Calculated properties

Measurements on unstrained CaO (phase not stated) find an electron mass of 0.5 m_e (700 K, Hall mobility). At the LDA level, CaO (quicklime) (-1.6% uniaxial strain along [111]) shows an electron effective mass of 0.54 m_0.

According to PBEsol, C15 HfW2 (space group Fd-3m) (+1% uniaxial strain along [111], other dimensions held) has a ρλ along the c-axis of 15.07 10⁻¹⁶ Ω m², an energy relative to the unstrained structure of 2.040 meV atom⁻¹ and a uniaxial stress σ (positive in tension) of 3.655 GPa.

At the r2SCAN level, α-molybdenum diboride (at 16 GPa) shows a D(E) averaged from about 0.2 eV below to about 0.2 eV above EF of 0.446 states/eV per atom, a mean Fermi speed of 7.097 10⁵ m/s, an unscreened plasma energy averaged over polarisation directions of 8.786 eV, an unscreened plasma energy in the basal plane of 8.402 eV, a ħω_p,c of 9.509 eV and a direction-averaged resistivity scaling figure of merit (ρ0λ) of 5.000 10⁻¹⁶ Ω m².

According to revPBE, gamma-titanium aluminide (space group P4/mmm, No. 123) (+3% biaxial strain in the (001) plane) has a D(E) averaged from about 0.2 eV below to about 0.2 eV above EF of 0.968 states/eV per atom, a mean Fermi speed of 3.538 10⁵ m/s, an energy relative to the unstrained structure of 14.81 meV atom⁻¹ and a mean in-plane stress (negative in compression) of 4.183 GPa.

At the revPBE level, AlAsBN (space group R3m, No. 160) (-3% biaxial strain in the (0001) plane, other dimensions held) shows an energy relative to the unstrained structure of 29.84 meV atom⁻¹ and a mean in-plane stress (negative in compression) of -13.16 GPa.

According to PBEsol, C₂NbTa₃ (space group P3m1, No. 156) has a density ρ of 13.36 g/cm3, a nearest-neighbor distance averaged over all atoms of 2.178 Å, a unit cell dimension a of 3.099 Å, a c lattice constant of 9.858 Å and an average Nb-site bond length (3 nearest neighbors) of 2.183 Å.

Measurements on CdSe (wurtzite, P63mc) find a bulk modulus of 53 GPa. According to PBEsol, zinc-blende CdSe (space group F-43m) has a bulk modulus of 51 GPa.

Experimentally, RuTi (Pm-3m) has a volume of 14.42 Å³/atom (diffraction). At the optB88-vdW level, CsCl-type RuTi shows a V/N of 14.6 Å^3/atom.

At the LDA level, ε-Ti2N (space group P42/mnm) (+3.6% biaxial strain in the (001) plane) shows a D(E) averaged from about 0.2 eV below to about 0.2 eV above EF of 0.496 states/eV per atom, an energy relative to the unstrained structure of 44.26 meV atom⁻¹ and a mean in-plane stress (negative in compression) of 15.46 GPa.

In the lab, GaAs (F-43m) shows a band gap of 1.4 eV (300 K). According to GW (G₀W₀@PBEsol), GaAs (gallium(III) arsenide) has a calculated energy band gap of 1.31 eV.

According to PBEsol, AlAs₃Ga₂ (space group Imm2, No. 44) (remark: without LO-TO splitting) has a highest-frequency Γ mode without LO–TO splitting of 356 cm⁻¹.

At the PW91 level, rock-salt strontium sulphide (space group Fm-3m, No. 225) (+0.5% uniaxial strain along [001]) shows a hole effective mass mh* harmonically averaged over directions of 0.523 m_0.